Computed values

- Ti2InC (space group P63/mmc): vdW-DF3-opt2 modulus of elasticity in shear (isotropic) 102 GPa, effective isotropic Young modulus Y 244 GPa, Poisson's ratio of a randomly oriented polycrystal 0.200, C11 295 GPa, C12 70.6 GPa, C13 59.6 GPa
- Li2MoO4 (space group R-3): PBE+U electronic part of the relative permittivity (εel) 2.83
- tetragonal Ag2KPS4 (space group I-42m): revTPSS a 6.650 Å, length of lattice vector c 8.166 Å [experiment: a = 6.647, c = 8.169 Å (diffraction)]
- Mn3Al2Si3O12 (space group Ia-3d): PBE+U cell volume per atom 10.2 Å³/atom [experiment: volume = 9.83 Å³/atom (293 K, diffraction)]
- monoclinic KZn4B3O9 (space group P2/c): r2SCAN0 a 6.867 Å, b-axis length 4.970 Å, length of lattice vector c 12.516 Å, lattice angle β 92.98 degrees
- tetragonal CaC2 (space group I4/mmm): PET-OMat (a learned potential that was trained on PBE), at its own relaxed structure and not DFT's enthalpy of formation -0.01 eV atom⁻¹ [experiment: formation enthalpy = -59.8 kJ/mol (C11, 298 K)]
- tetragonal WOCl4 (space group I4): DFT (PBE) theoretical VBM–CBM gap 1.91 eV
- Laves phase Bi2Rb: revTPSS cell volume per atom 36.3 Å³/atom
- L12 Pd3Y: r2SCAN+D3 enthalpy of formation -0.89 eV atom⁻¹ [experiment: formation enthalpy = -316 kJ/mol (direct synthesis calorimetry)]
- monoclinic Cu3Ba2NaS5 (space group C2/m): HSEsol cell volume per atom 20.7 Å³/atom [experiment: volume = 21.12 Å³/atom (150 K, diffraction)]
- pyrite FeS2: RPBE theoretical minimum direct energy gap 0.51 eV
- MgAgAs-type PdErSb: DFT (PBE) modulus of elasticity in shear (isotropic) 44.7 GPa, effective isotropic Young modulus Y 115 GPa, Poisson's ratio of a randomly oriented polycrystal 0.289, C11 143 GPa, C12 65.0 GPa, C13 65.0 GPa [experiment: Young's modulus = 123 GPa (half-Heusler, polycrystal, PEM)]